DFT results

| Formula | Space group | Case | Theory | Remark | Atomic volume [Å3/atom] | expt. |
|---|---|---|---|---|---|---|
| tetragonal TaAu<sub>5</sub> | P4/mmm | - | EAM (force field) | doubtful: it relaxed to a cell whose proportions differ from the given one's by over 8% | 17.3 | - |
| orthorhombic Hf<sub>4</sub>CoNi<sub>3</sub>Si<sub>4</sub> | Pmm2 | - | PET-OMat-S (machine-learned potential) | - | 16.4 | - |
| orthorhombic Sc<sub>4</sub>GeSe<sub>3</sub> | Cmmm | - | hybrid DFT (HSE06) | - | 20.5 | - |
| orthorhombic Nb<sub>16</sub>CuPt | Cmmm | biaxially strained by +0.8% in the (010) plane | DFT-PBEsol | - | 17.2 | - |
| orthorhombic Ca<sub>4</sub>Ir<sub>2</sub>RhPtN<sub>4</sub> | Fmmm | - | DFT-PBEsol | - | 16.2 | - |
| trigonal Ga<sub>3</sub>PAsSb | P3m1 | - | PBEsol+D3(BJ) | - | 23.3 | - |
| monoclinic Ba<sub>3</sub>Cu<sub>6</sub>SiGe<sub>2</sub> | C2/m | - | hybrid DFT (HSE06) | - | 22.2 | - |
| tetragonal Fe<sub>6</sub>AlSnC<sub>2</sub> | P4/mmm | P4/mmm ordered phase, 33% dissimilar pairs | DFT-PBEsol | doubtful | 10.5 | - |
| tetragonal Na<sub>2</sub>SeCl<sub>2</sub>Br<sub>4</sub> | I4/m | - | r²SCAN0 | - | 27.7 | - |
| monoclinic C<sub>4</sub>HN<sub>5</sub> | P2<sub>1</sub>/c | - | PET-OMAD-S+D3(BJ) (machine-learned potential) | - | 12.0 | volume = 12.72 Å³/atom (200 K, diffraction) |
| monoclinic TaPt<sub>2</sub>Se<sub>3</sub>Te<sub>3</sub> | Cm | at 4 GPa | r²SCAN+rVV10 | - | 22.7 | - |
| Ga2BiO5 | C2/c | - | MACE-MPA-0 (machine-learned potential) | - | 12.2 | - |
| monoclinic HfTa<sub>4</sub>C<sub>3</sub>N | Cm | - | DFT-PBEsol | - | 12.1 | - |
| CsBe2I5 | C2 | - | HSE12+SOC | - | 39.9 | - |
| trigonal GeHgS<sub>2</sub> | P3m1 | - | PET-OMat-S (machine-learned potential) | - | 26.3 | - |
| tetragonal Zr<sub>5</sub>MoSi<sub>4</sub> | P4/m | - | DFT-PBEsol | - | 17.5 | - |